First-principles data

## IrCoSi2 (P21)
GGA-PBE results
lowest optical phonon at the zone centre (negative if imaginary): 104.0 cm⁻¹

## Ge₃Si₃C (Cm)
LDA results
density of states within about 0.4 eV of the Fermi level: 0.069 states/eV per atom

## AlInGa2O6 (P-3m1), +1.5% biaxial strain in the (10-10) plane, other dimensions held
GGA-PBE results
energy relative to the unstrained cell: 5.550 meV/atom
mean in-plane stress, positive in tension: 5.479 GPa

## orthorhombic CrVO4 (Cmcm)
rSCAN results
remark: doubtful: it includes the strain energy of another functional's geometry
energy of formation: -2.49 eV/atom

## Ir
LDA results
volume: 13.9 Å³/atom
expt.: volume = 14.15 Å³/atom (diffraction)

## ordered GaP₀.₅As₀.₅ (P3m1), -1.5% biaxial strain parallel to (0001)
GFN1-xTB (tight binding) results
volume: 22.6 Å³/atom

## MnFe₂PtNi₈ (P4mm)
vdW-DF-cx results
density of states within about 0.4 eV of the Fermi level: 0.892 states/eV per atom
spin polarisation near the Fermi level: -36.39 %
largest spin moment on one atom: 3.186 μB

## HfZrO4 (P-4m2), +2.4% uniaxial strain along [001]
revPBE results
volume: 11.8 Å³/atom